{"compound": "Ag3SF2", "space_group": "No. 12", "system": "Br on the S site (BrS), 1 in 5", "method": "HSE06", "substitution energy E_sub [eV]": -0.76}
{"compound": "La4MnOSe6", "space_group": "No. 186", "system": "Sr on the La site (SrLa) (site 1 of 2), 1 in 8", "method": "HSE06", "computed largest gap near EF [eV]": 2.321, "total spin magnetic moment of the cell [μB]": 9, "largest local spin magnetic moment μ_spin [μB]": 4.454}
{"compound": "MgCN2", "space_group": "No. 166", "method": "r²SCAN", "a-axis lattice constant [angstrom]": 13.06, "unit-cell edge length c [angstrom]": 14.12, "experiment": "a = 3.273, c = 14.128 Å (powder X-ray diffraction)"}
{"compound": "BaCaGa", "space_group": "No. 129", "system": "neutral Ca-on-Ba antisite defect (CaBa), 24-atom cell", "method": "PBEsol", "mean density of states in a window of roughly ±0.4 eV centred on EF [states/eV per atom]": 1.221}